DFT (PBE) predicts that NiSi2 (nickel disilicide) in #225 has an average DOS within approximately ±0.2 eV of the Fermi level of 0.291 states/eV per atom and an average Fermi velocity of 6.647 10⁵ m/s.

DFT (PBE) predicts that Ti2NiZn in #123 has a formation energy per atom of -0.25 eV/atom.

DFT (PBEsol) predicts that La2CdTiO6 in Fm-3m (remark: doubtful) has an average electron effective mass of 0.78 m₀.

DFT (PBE) predicts that CoAu3 in #221 (remark: not the ground state) has a magnetic moment per atom of 0.43 μB per atom.

WC predicts that Nb3N2O3 in Cmc21 has a formation energy per atom of -2.02 eV/atom.

MACE-MPA-0 (machine-learned potential) gives FeNiS4 in #10 (uniaxial strain ∥ [100]: +0.5%) a strain energy Es of 0.169 meV/atom and a uniaxial stress (tension positive) of 0.800 GPa.

GLLB-SC gives Li2AsPS6 in Cm (+3% biaxial strain in the (100) plane) (remark: doubtful) a direction-averaged hole mass mh (harmonic mean) of 1.194 m₀.

DFT (PBE) predicts that SnCd4S4Se in #119 has a direction-averaged hole mass mh (harmonic mean) of 1.827 m₀.

MACE-MPA-0 (machine-learned potential) predicts that TiSi3C4 in #156 has an elastic constant C44 of 81.43 GPa, a ν (Hill average) of 0.272, an aggregate compressional wave velocity VP of 9.941 km s⁻¹, an aggregate shear-wave velocity VS of 5.564 km s⁻¹ and a Debye characteristic temperature from elastic data of 822.1 K.

DFT (PBE) predicts that InVP2Br2 in #187 has an average DOS within approximately ±0.2 eV of the Fermi level of 0.580 states/eV per atom.

DFT-LDA gives AgF (silver(I) fluoride) in #225 (in the NaF lattice) an average nearest-neighbor distance ⟨dNN⟩ of 2.262 Å and an average distance from the Ag site to its 6 nearest neighbors of 2.262 Å.

GFN1-xTB (tight binding) predicts that δ′-Ti2N in I41/amd (+2% biaxial strain in the (100) plane) has a strain energy Es of 4.332 meV/atom and a mean in-plane stress σ∥ (positive = tensile) of 2.829 GPa.

WC predicts that FeCoNi in #10 (+1.6% axial strain along [001] at fixed cross-section) has an average DOS within approximately ±0.2 eV of the Fermi level of 0.841 states/eV per atom, a spin polarization near the Fermi level of -61.44 % and a largest local spin magnetic moment μ_spin of 2.673 μ_B.

DFT (PBE) predicts that Y4PTe3 in #221 has a V/N of 27.7 Å³ per atom.

PBE+D3(BJ) gives Cu2In2SSe3 in #5 (remark: doubtful: it includes the strain energy of another functional's geometry) a formation energy per atom of -0.41 eV/atom.

HSE06@PBE predicts that zinc-blende InP in F-43m (+2.4% shear strain between [110] and [001]) has a calculated smallest direct gap of 0.992 eV. Experiment gives unstrained InP (cubic (-43m), F-43m) a band gap of 1.35 eV.

DFT (PBEsol) predicts that HfO2 in Pbcn has a static dielectric constant ε0 of 21.8. When HfO2 (phase not stated) is measured, the static permittivity is 25 (gate dielectric).

DFT (PBE) gives RuMoN2 in P-6m2 a density of 9.114 g/cm3, an average nearest-neighbor distance ⟨dNN⟩ of 2.145 Å, an a-axis lattice constant of 2.874 Å, a unit-cell parameter c of 5.734 Å and an average distance from the Ru site to its 6 nearest neighbors of 2.298 Å.

rigid-ion Morse (force field) predicts that ScAlO3 (scandium aluminate) in #160 (uniaxial strain ∥ [11-20]: -1%) has a V/N of 10.3 Å³ per atom. Experimentally, unstrained ScAlO3 (Pnma) has a volume of 9.30 Å³/atom (293 K, diffraction).

PET-OMat-S (machine-learned potential) predicts that L21 NbFe2Al (-1.5% biaxial strain parallel to (001)) has a lowest Γ-point phonon frequency excluding acoustic modes (imaginary reported as negative) of 232.9 cm⁻¹.

DFT-LDA predicts that Pt2Ni6GeSi7 in Pm (-3% biaxial strain in the (001) plane, other dimensions held) has an average DOS within approximately ±0.4 eV of the Fermi level of 0.302 states/eV per atom.

DFT (PBEsol) gives w-aluminum nitride (in the GaN lattice) an elastic constant C33 of 307.9 GPa, an elastic constant C44 of 102.6 GPa, a ν (Hill average) of 0.185, an aggregate compressional wave velocity VP of 9.979 km s⁻¹, an aggregate shear-wave velocity VS of 6.204 km s⁻¹ and a Debye characteristic temperature from elastic data of 905.3 K. Experiment gives unstrained AlN (P63mc) a Poisson's ratio of 0.25 (ceramic, 298 K), a longitudinal speed of sound of 10500 m/s (ceramic), a transverse speed of sound of 6360 m/s and a Debye temperature of 950 K. Experiment gives unstrained AlN (hexagonal, P63mc) a C33 of 395 GPa (single crystal, 298 K). Experiment gives unstrained AlN (wurtzite, P63mc) a C44 of 120 GPa (300 K).

DFT (PBE) predicts that BaSnO2Cl2 in #99 has a calculated bandgap energy of 0.00 eV.

PBE+D3(BJ)+SOC predicts that AgI in Fm-3m has a formation energy per atom of -0.37 eV/atom. Measurements on AgI (phase not stated) find a formation enthalpy of -61.84 kJ/mol (298 K).